Simulation summary

MnRu2In3 (P4/mmm) by HSE06 → calculated band gap 0.0 eV
ScPd2Cd (Fm-3m) by RPA@r²SCAN → formation energy -0.8 eV per atom
MgRu2P (Cmcm) by LAK → calculated band gap 0.0 eV
Rb3RhH6 (Fm-3m), P = 3 GPa by HSE06 → calculated band gap 4.8 eV
C4H7BrINSe2 (Cc) by HSE06 → formation energy -0.1 eV per atom
InGa6Sb5As2 (R3m), (0001)-plane biaxial strain: -1.5% by r2SCAN → density of states within about 0.4 eV of the Fermi level 0.034 states/eV per atom, energy relative to the unstrained cell 5.356 meV/atom, mean in-plane stress, positive in tension -2.035 GPa
HfTi3Se8 (C2/m), (001)-plane biaxial strain: -0.75% by PET-MAD-S 1.6 (machine-learned potential) → energy relative to the unstrained cell 0.664 meV/atom, mean in-plane stress, positive in tension -0.649 GPa
CuMoO4 (C2/c) by r²SCAN+rVV10 → largest spin moment on one atom 0.667 μB
ScPdNiGa (F-43m) by MACE-MPA-0 (machine-learned potential) → formation energy -0.7 eV per atom
InGa2AlAs4 (I-4) by TASK → hole mass (harmonic mean over directions) 0.192 m_e
Hf2FeZn (P4/mmm) by LDA → net magnetic moment 0.1 μB per atom
δ-Al3Ni2 (P-3m1), +1.5% shear strain between [1-100] and [0001] by r2SCAN → mean distance to the nearest neighbour 2.417 Å, shortest distance from Ni to its first shell of neighbours 2.414 Å, longest distance from Ni to its first shell of neighbours 2.721 Å
ScB3N4 (Amm2), atomic ordering with Ima2 symmetry by B3PW91 → median energy of the optical transitions 8.486 eV
HfPdAu (I4mm) by HSE06 → density of states within about 0.2 eV of the Fermi level 0.275 states/eV per atom, mean Fermi velocity 7.024 10⁵ m/s, shear modulus (Hill average) 69.78 GPa, Young's modulus (Hill average) 184.5 GPa, elastic constant C11 222.8 GPa, elastic constant C12 163.8 GPa
MgZrS2 (P63/mmc) by SOGGA11 → volume 18 Å³ per atom
Ir3Cu (I4/mmm) by r2SCAN → density of states within about 0.2 eV of the Fermi level 0.917 states/eV per atom, mean Fermi velocity 4.246 10⁵ m/s
D022 VPt3, under uniaxial strain of -1% in the [001] direction by TM → net magnetic moment 0.2 μB per atom [measured: unstrained VPt3 (I4/mmm): saturation moment per atom = 0.025 μB (4.2 K, high-field magnetization to 150 kOe)]
B2 CuTi (Pm-3m) by PBEsol → volume 14 Å³ per atom [measured: CuTi (P4/mmm): volume = 14.08 Å³/atom (diffraction)]
AlCu5 (P2/m) by HSE12s → density of states within about 0.2 eV of the Fermi level 0.199 states/eV per atom
La2Co2NiPt (Imm2) by PET-OMat-S (machine-learned potential) → volume 20 Å³ per atom
CoCu2In3 (P-3m1) by rVV10 → volume 17 Å³ per atom
Fe2PtAl3 (P4/mmm) by PBEsol → volume 12 Å³ per atom
La5AgS8 (I-4) by r2SCAN → volume 24 Å³ per atom
C10H18Br2N4S2Sn (P-1), under uniaxial strain of +2.4% in the [010] direction by optB88-vdW (remark: doubtful: the cells may differ in a second way, such as a distortion that only some of them made, so their differences needn't come from the stated change) → mean electron effective mass 4.13 electron masses